anticotunnite dilithium oxide by SevenNet-l3i5+D3(BJ) (machine-learned potential) => mean atomic volume 7 A^3/atom [observed: Li2O (Fm-3m): volume = 8.18 Å³/atom (diffraction)]
Zr₂FeRh intermetallic [Cmmm] by MACE-MPA-0 (machine-learned potential) => mean atomic volume 17 A^3/atom
Zn6MnO8 [Fm-3m] by PBEsol => mean atomic volume 10 A^3/atom
HgGa₄As₄S [R3m], (101̄0) plane strained biaxially by +1.2% by PET-OMat-S (machine-learned potential) => mean atomic volume 25 A^3/atom